{"compound": "beta-PbO2", "system": "Rh substituting for Pb, sublattice concentration 1/8", "method": "rSCAN", "maximum site-projected spin moment [μB]": 0.694}
{"compound": "Ir3Pt(1 0 0) surface", "space_group": "I4/mmm", "system": "7.7-Å-thick slab", "method": "LDA", "work function Φ [eV]": 6.0}
{"compound": "Sc2SbTe(11-20) surface", "space_group": "R3m", "system": "8.1-Å-thick slab", "method": "rev-vdW-DF2", "work function Φ [eV]": 4.0}
{"compound": "ordered Nb2WSi0.5Ge1.5", "space_group": "Amm2", "method": "PBEsol", "density of states within about 0.4 eV of the Fermi energy [states/eV per atom]": 0.607, "polycrystalline shear modulus in the Voigt-Reuss-Hill approximation [GPa]": 111.7, "E_Hill [GPa]": 285.3, "maximum zone-centre phonon frequency ω_max of the modelled cell [cm⁻¹]": 415.4, "formation energy referenced to the P4/mbm phases of Nb2WSi2 and Nb2WGe2 [meV/atom]": -0.026, "Poisson's ratio (Voigt–Reuss–Hill average)": 0.277}
{"compound": "Mg2Sc2Ag3Zn", "space_group": "P-4m2", "method": "MN15-L", "density of states within about 0.4 eV of the Fermi energy [states/eV per atom]": 0.564}
{"compound": "HfMn4Al", "space_group": "F-43m", "system": "neutral Hf-site vacancy, supercell size: 24 atoms", "method": "mBEEF", "density of states within about 0.4 eV of the Fermi energy [states/eV per atom]": 0.936, "spin polarization ratio near the Fermi energy [%]": 1.61, "maximum site-projected spin moment [μB]": 1.260}
{"compound": "Pt5NiCu6", "space_group": "Immm", "method": "HSE06", "calculated Eg [eV]": 0.0}
{"compound": "CoNiSi4(1 0 0) surface", "space_group": "Pmmn", "system": "7.5-Å-thick slab", "method": "SevenNet-l3i5 (machine-learned potential)", "specific surface energy [J/m²]": 1.4}
{"compound": "1T-TaTe2", "space_group": "P-3m1", "system": "2D slab, N = 4 layers", "method": "HSE06+D3(BJ)", "calculated Eg [eV]": 0.0, "experiment": "bulk TaTe2 (C2/m): band gap = 0 eV (metallic, no gap)"}
{"compound": "Sr3Cu2Fe2As4", "space_group": "P-3m1", "method": "BEEF-vdW", "density of states within about 0.4 eV of the Fermi energy [states/eV per atom]": 0.501, "spin polarization ratio near the Fermi energy [%]": -30.42, "maximum site-projected spin moment [μB]": 2.732}
{"compound": "Ge3SeTe2(11-20) surface", "space_group": "P3m1", "system": "6.1-Å-thick slab", "method": "LAK", "ionisation energy [eV]": 5.1}
{"compound": "Tl3TiOF5", "space_group": "P1", "system": "neutral Tl-site vacancy (site 3 of 3), supercell size: 30 atoms", "method": "SCAN+rVV10", "total magnetization of the cell [μB]": 1, "maximum site-projected spin moment [μB]": 0.346}
{"compound": "BaInP", "space_group": "P4/nmm", "method": "PET-OMAD-S (machine-learned potential)", "bulk modulus B [GPa]": 32}
{"compound": "Ba2Sn2S5O", "space_group": "I4/mmm", "method": "SevenNet-l3i5 (machine-learned potential)", "enthalpy of formation [eV/atom]": -1.1}
{"compound": "IrPtNi2Al4(1 0 0) surface", "space_group": "I4mm", "system": "6.1-Å-thick slab", "method": "r²SCAN", "average nearest-neighbour interatomic distance [angstrom]": 2.507, "slab thickness between the outermost nuclei [angstrom]": 4.342, "smallest interatomic separation [angstrom]": 2.404}
{"compound": "MgAl2O4 spinel", "space_group": "Fd-3m", "method": "revM11", "calculated width of the largest electronic gap close to EF [eV]": 13.08, "calculated energy gap between occupied and unoccupied states [eV]": 13.08}
{"compound": "Zr6C5", "space_group": "C2/m", "method": "TM", "density of states within about 0.4 eV of the Fermi energy [states/eV per atom]": 0.280}
{"compound": "ordered HfZr5Al0.5Ga0.5Sb2", "space_group": "Imm2", "method": "PET-OMAD-S (machine-learned potential)", "volume [Å³/atom]": 21}
{"compound": "MnNi2(0 0 1) surface", "space_group": "I41/amd", "system": "5.4-Å-thick slab", "method": "PBEsol+SOC", "work function Φ [eV]": 4.8}
{"compound": "BaZrP2(11-20) surface", "space_group": "R-3m", "system": "9.8-Å-thick slab", "method": "TM", "remark": "doubtful: it includes the strain energy of another functional's geometry", "specific surface energy [J/m²]": 1.0}
{"compound": "CoNi3Cu4", "space_group": "Cmm2", "system": "neutral Cu-site vacancy (site 3 of 3), supercell size: 32 atoms", "method": "r²SCAN", "avg. 1NN radial relaxation around the defect (+ outward, − inward) [angstrom]": -0.038, "largest displacement magnitude among host-lattice atoms [angstrom]": 0.079}
{"compound": "LaY3Sn4", "space_group": "Cm", "method": "MACE-MPA-0 (machine-learned potential)", "polycrystalline shear modulus in the Voigt-Reuss-Hill approximation [GPa]": 32.34, "E_Hill [GPa]": 81.87, "maximum zone-centre phonon frequency ω_max of the modelled cell [cm⁻¹]": 164.7, "formation energy referenced to the Cmcm phases of LaSn and YSn [meV/atom]": 18.48, "Poisson's ratio (Voigt–Reuss–Hill average)": 0.266, "longitudinal wave velocity of the polycrystalline aggregate [km/s]": 4.002}
{"compound": "γ-Ba4Ta2O9", "space_group": "P63/m", "method": "r2SCAN+rVV10", "enthalpy of formation [eV/atom]": -3.3}
{"compound": "CaIrZn2", "space_group": "Cmcm", "method": "PET-OMat-S (machine-learned potential)", "bulk modulus B [GPa]": 44}
{"compound": "ordered Cd0.25Zn0.75S0.75Se0.25", "space_group": "Pma2", "system": "neutral Se-site vacancy, supercell size: 32 atoms", "method": "HSE06", "calculated width of the largest electronic gap close to EF [eV]": 2.752, "calculated energy gap between occupied and unoccupied states [eV]": 2.752}
{"compound": "YIn7", "space_group": "Fm-3m", "method": "PBEsol", "density of states within about 0.4 eV of the Fermi energy [states/eV per atom]": 0.475}
{"compound": "Zr2TaSiC4", "space_group": "P3m1", "method": "rMS-RPBEl", "density of states within about 0.4 eV of the Fermi energy [states/eV per atom]": 0.311}
{"compound": "Al3As2Sb", "space_group": "Pmn21", "system": "(100) surface, 12.4 Å film", "method": "HSE06", "specific surface energy [J/m²]": 0.7}
{"compound": "ordered Ta0.625Nb0.375C", "space_group": "P4/mmm", "system": "Hf substituting for Ta (site 2 of 2), sublattice concentration 1/10", "method": "r²SCAN", "substitution energy [eV]": -0.9}
{"compound": "Ag7AuCuSn2", "space_group": "Cm", "method": "HSE06", "density of states within about 0.4 eV of the Fermi energy [states/eV per atom]": 0.247}
{"compound": "CsY2TlSe4", "space_group": "P-6m2", "system": "(11-20) surface, 10.3 Å film", "method": "SevenNet-l3i5 (machine-learned potential)", "specific surface energy [J/m²]": 0.5}
{"compound": "Zr3AlO", "space_group": "Cmcm", "method": "HSE12s", "density of states within about 0.4 eV of the Fermi energy [states/eV per atom]": 0.450}